DFT results

At the SevenNet-l3i5 (machine-learned potential) level, orthorhombic CuGaAl [Fmmm, No. 69] ((001) biaxial strain, ε = +1.5%) (remark: doubtful: it relaxed to a cell whose proportions differ from the given one's by over 8%) shows a strain energy per atom of 2.184 meV atom⁻¹ and a mean in-plane stress σ∥ (positive = tensile) of 1.463 GPa.
At the DFT-PBEsol level, beta-diplatinum silicide shows a volume per atom of 14.4 Å³ per atom. Experimentally, Pt2Si (I4/mmm) has a volume of 15.49 Å³/atom (diffraction).
At the PET-OMat-S (machine-learned potential) level, ZrRuPdSi2 [I-4m2] shows a volume per atom of 15.7 Å³ per atom.
At the GW (G0W0 from PBEsol) level, h-boron nitride [P6₃/mmc, No. 194] (-2% axial strain in the [112̄0] direction) shows a calculated direct band gap of 5.193 eV. As measured, BN (hexagonal (h-BN), P63/mmc) has a smallest direct gap of 6.45 eV (film, doped, 300 K, photocurrent excitation spectroscopy).
At the DFT-PBEsol level, monoclinic HfTi₂NiSi₄ [Pm, No. 6] (under an applied pressure of 5 GPa) shows an a of 4.931 Å, a b lattice parameter of 3.752 Å, a length of lattice vector c of 6.271 Å, a theoretical density of 6.498 g/cm3, an average distance from each atom to its closest neighbor of 2.407 Å and a shortest center-to-vertex distance in the Ti coordination polyhedron of 2.556 Å.
At the DFT-PBE level, ilmenite sodium antimonate [R3̄, No. 148] shows a theoretical density of 4.703 g/cm3, an average distance from each atom to its closest neighbor of 2.081 Å, an a of 5.385 Å, a length of lattice vector c of 16.26 Å and a mean distance d_avg of the 3 nearest atoms from the Na site of 2.346 Å. In the lab, it shows a density of 4.8 g/cm³ (powder, commercial grade, about 95% pure) and a = 5.33, c = 15.98 Å (E2_2 (ilmenite type)).
According to DFT-PBEsol, monoclinic ordered RuGe₀.₅Si₀.₅ [P2₁, No. 4] ((001) biaxial strain, ε = +1%) has a wavenumber of the lowest-lying optical phonon at the Brillouin zone centre (negative if imaginary) of 133.4 1/cm.
According to PET-OMAD-S (machine-learned potential), rhombohedral ordered PdSe₀.₇₅S₁.₂₅ [R3, No. 146] has a volume per atom of 17.8 Å³ per atom.
At the DFT-PBE level, rhombohedral GaAlO₃ [R3c, No. 161] (-3% axial strain in the [0001] direction) (remark: doubtful) shows a σ (uniaxial, tension positive) of -9.857 GPa.
At the WC level, trigonal ordered In₀.₅Ga₀.₅P₀.₅Sb₀.₅ [P3m1, No. 156] ((0001)-plane biaxial strain: +1.6%, cell clamped out of plane) shows a DOS near EF (about ±0.2 eV) of 0.160 states/eV per atom and a Fermi-surface average of vF of 3.358 10⁵ m/s.
At the DFT-PBE level, Bi2O5 [Cmmm] shows a density of states at the Fermi level of 0.395 states/eV per atom.
According to rigid-ion Morse (force field), rhombohedral Mg₃Zn₄O₇ [R3m, No. 160] (R3m site ordering, fraction of unlike pairs = 43%) has a relative energy vs. the R3m ordering with 29% heteroatomic pairs of -0.106 meV atom⁻¹.
At the AM05 level, monoclinic Os₃NiSb₃As₅ [Pm, No. 6] (remark: doubtful: the average over energy may be far from the value at the Fermi level itself, and can even change the other way) shows a DOS near EF (about ±0.4 eV) of 0.280 states/eV per atom.
At the PET-OMAD-S (machine-learned potential) level, tetragonal TiGaAl [I4₁md, No. 109] (+1% axial strain in the [001] direction) shows a strain energy per atom of 0.760 meV atom⁻¹ and a σ (uniaxial, tension positive) of 1.573 GPa.
At the PBE+D3(BJ)-ATM level, trigonal ordered Zr₀.₅Ti₀.₅SSe [P3m1, No. 156] ((0001) biaxial strain, ε = -3%) shows a volume per atom of 20.5 Å³ per atom.
At the PBE+D3(BJ) level, CsLaNF [R3m] (+1.5% uniaxial strain along [11-20]) shows a volume per atom of 22.8 Å³ per atom.
At the DFT-PBE level, tetragonal CuInSn₂P₄ [I4̄, No. 82] shows a volume per atom of 24.4 Å³ per atom.
At the r2SCAN+rVV10 level, tetragonal CdSn₃O₄ [P4mm, No. 99] shows a wavenumber of the lowest-lying optical phonon at the Brillouin zone centre (negative if imaginary) of 16.04 1/cm.
According to DFT (LDA), monoclinic sodium carbonate ((001) biaxial strain, ε = -1.2%) has a volume per atom of 10.5 Å³ per atom. In experiments on unstrained Na2CO3 (C2/m), the volume is 11.52 Å³/atom (diffraction).
At the PBE+D4 level, In4TeSe2S [P3m1] shows a bulk modulus of 28 GPa.
At the MACE-MPA-0 (machine-learned potential) level, tetragonal RbCdScN₂ [P4̄m2, No. 115] shows a bulk modulus of 43 GPa.
According to PET-OMat-S (machine-learned potential), orthorhombic FeCoPdMn [Pmmm, No. 47] has a bulk modulus of 160 GPa.
According to PBE+SOC, C [Fd-3m] has a calculated bandgap energy of 4.21 eV. In experiments on it, the band gap is 5.33 eV (diamond).
According to vdW-DF-cx, HfSiC2 [P63mc] (remark: doubtful: it includes the strain energy of another functional's geometry) has an E_form of -0.08 eV atom⁻¹.
According to DFT (LDA), trigonal W₂MoO₆ [P3m1, No. 156] (remark: doubtful: it includes the strain energy of another functional's geometry) has an E_form of -2.29 eV atom⁻¹.
At the r2SCAN+rVV10 level, hexagonal ordered CuS₀.₅Se₀.₅ [P6̄m2, No. 187] shows a calculated bandgap energy of 0.00 eV.
At the DFT (r2SCAN) level, 10H-zinc sulfide (-0.5% axial strain in the [112̄0] direction) shows an a of 3.810 Å, a length of lattice vector c of 31.14 Å, a theoretical density of 4.147 g/cm3, an average distance from each atom to its closest neighbor of 2.330 Å, a shortest center-to-vertex distance in the S coordination polyhedron of 2.329 Å and a longest S bond length in the first coordination shell of 2.337 Å. As measured, unstrained ZnS (10-layer polytype, P63mc) has a = 3.824, c = 31.2 Å (diffraction). As measured, unstrained ZnS (α, P63mc) has a density of 3.98 g/cm³ (300 K).
At the vdW-DF level, wurtzite magnesium oxide ((112̄0)-plane biaxial strain: +3%, cell clamped out of plane) shows a wavenumber of the lowest-lying optical phonon at the Brillouin zone centre (negative if imaginary) of 190.2 1/cm.
At the DFT-PBEsol level, triclinic ordered Hf₀.₂₅Ti₀.₂₅Zr₀.₅O₂ [P1̄, No. 2] ((001) biaxial strain, ε = -3%) shows a volume per atom of 11.6 Å³ per atom.
At the SCAN level, cubic ordered Al₀.₇₅In₀.₂₅N [Pm3̄m, No. 221] (-3% axial strain in the [110] direction) shows a CBM effective mass of 0.36 m_e.
According to DFT-PBEsol, tetragonal iron trigallide [P4₂/mnm, No. 136] ((001) biaxial strain, ε = -1.2%) has a volume per atom of 15.4 Å³ per atom. In experiments on unstrained FeGa3 (P42/mnm), the volume is 16.12 Å³/atom (diffraction).
At the PET-MAD-S 1.6 (machine-learned potential) level, Y2ScInN4 [R3m] (-1.5% biaxial strain in the (0001) plane) shows a strain energy per atom of 7.404 meV atom⁻¹ and a mean in-plane stress σ∥ (positive = tensile) of -6.063 GPa.